Computed values

[SCAN+rVV10] HfZrAu2 in Pmmm: volume = 18.7 Å³ per atom
[r2SCAN] Cs2Ag2SeTe in P-6m2: volume = 35.2 Å³ per atom
[PBEsol] Ge2Si in I-4m2: volume = 21.7 Å³ per atom
[r2SCAN] SiPt in Pm-3m: volume = 14.2 Å³ per atom [measured: SiPt (Pnma): volume 14.79 Å³/atom (diffraction)]
[PET-OMat-S (machine-learned potential)] Sr3PbO4 in Amm2, (100)-plane biaxial strain: +4.5%: volume = 19.1 Å³ per atom
[MACE-MPA-0 (machine-learned potential)] Mg3Zn3GeO8 in C2/m: volume = 10.5 Å³ per atom
[r2SCAN+rVV10] Sn6SiS8 in F-43m: volume = 30.7 Å³ per atom
[LDA] Al2NP in R3m, (0001)-plane biaxial strain: -4.5%: volume = 13.7 Å³ per atom
[PBEsol] CdHg2Zn2Te5 in R3m: volume = 31.8 Å³ per atom
[r2SCAN] ScInGa2N4 in R-3m, (0001)-plane biaxial strain: -1.2%: volume = 10.5 Å³ per atom
[PBEsol] Hf3C2N in P-3m1: volume = 12.0 Å³ per atom
[SCAN+rVV10] ZnIn2TiO6 in R3: volume = 11.5 Å³ per atom
[Stillinger-Weber (force field)] Zn3TeS2 in I212121: volume = 21.4 Å³ per atom
[r2SCAN+SOC] Mo2CoB2 in Immm: volume = 10.1 Å³ per atom
[r2SCAN+D3(BJ)+SOC] TiPtS2Se2 in P-3m1, under an applied pressure of 6 GPa: volume = 18.1 Å³ per atom
[r2SCAN] SrSb2SnO6 in R3, uniaxial [0001] strain of +4.5% (remark: doubtful): volume = 18.6 Å³ per atom